First-principles data

Task: estimate the DFT-r2SCAN result for monoclinic mercuric tungstate (C2/c, monoclinic).
Answer: bulk modulus 80 GPa
In the lab, HgWO4 (C2/c) shows a bulk modulus of 72.7 GPa (powder, high-pressure X-ray diffraction to 16 GPa).

Q: What does derived from a search for surface states (r2SCAN) give for alpha-SrSiO3 (C2/c)?
A: The surface band gap as a percentage of the bulk gap at the semi-local level is 85 %.

Task: estimate the DFT-r2SCAN result for monoclinic Lu11 O48 Pd1 Y12 (Cm, monoclinic).
Answer: ρ_calc 7.15 g/cm3, decomposition energy (negative if stable) 58 meV atom⁻¹ and cohesive energy Ec 6.36 eV per atom

Task: estimate the DFT-r2SCAN result for a dilute Mn solute in orthorhombic Hf1 N1 Zr2 (Cmc2_1, orthorhombic).
Answer: dissolution energy of manganese 0.86 eV, Mn solution enthalpy at saturation 1.12 eV and volume change per Mn solute atom -5.5 Å3

Task: estimate the r2SCAN+rVV10 result for tetragonal Al2 Ge1 Hf1 (I4/mmm, tetragonal).
Answer: heat of formation -0.40 eV per atom

Task: estimate the DFT-r2SCAN result for tetragonal Li1 Rb1 Se1 (P4/nmm, tetragonal).
Answer: ρ_calc 3.57 g/cm3, decomposition energy (negative if stable) -39 meV atom⁻¹ and cohesive energy Ec 3.00 eV per atom

Q: What does r2SCAN+rVV10 give for trigonal Ga2 Mn2 S5 (P-3m1, trigonal)?
A: The exfoliation energy is 16.6 meV/Å² and the E_exf (no vdW term) is 2.71 meV/Å².

Task: estimate the G0W0 from r2SCAN, before the exciton result for BaSc2Te4 (Pnma).
Answer: one-shot GW bandgap before subtracting the exciton binding energy 1.45 eV

Q: What does DFT-HSE06 give for monoclinic Hf1 O4 Zn2 (C2/m, monoclinic)?
A: The energy cost of the most favourable interchange of two atoms of different species is 1.77 eV.

Q: What does r2SCAN+rVV10 give for triclinic Ag1 Cd2 Li9 (P-1, triclinic)?
A: The heat of formation is -0.12 eV per atom.

Task: estimate the DFT-r2SCAN result for the (001) surface plane of monoclinic C2 N3 Sc8 (C2/m, monoclinic).
Answer: WF 4.33 eV

Task: estimate the r2SCAN+rVV10 result for triclinic Cd3 Cr1 Hg8 Te12 (P1, triclinic).
Answer: heat of formation -0.23 eV per atom

Task: estimate the r2SCAN+rVV10 result for the (105) surface plane of tetragonal As2 Pd2 Sr1 (I4/mmm, tetragonal).
Answer: specific surface energy 0.93 J/m2

Q: What does r2SCAN+rVV10 give for triclinic Ag1 Cd7 Hg8 S8 Se8 (P1, triclinic)?
A: The ρ_calc is 6.57 g/cm3, the decomposition energy (negative if stable) is 54 meV atom⁻¹, the cohesive energy Ec is 2.44 eV per atom and the N(EF) is 0.27 per eV per atom.

Q: What does DFT-r2SCAN give for trigonal O8 Pb3 Si1 (P3_221, trigonal)?
A: The ρ_calc is 8.59 g/cm3, the decomposition energy (negative if stable) is 217 meV atom⁻¹ and the cohesive energy Ec is 4.25 eV per atom.

Task: estimate the r2SCAN+rVV10 result for rhombohedral perovskite BiAlO3 (remark: with spin-orbit coupling).
Answer: decomposition energy (negative if stable) 38 meV atom⁻¹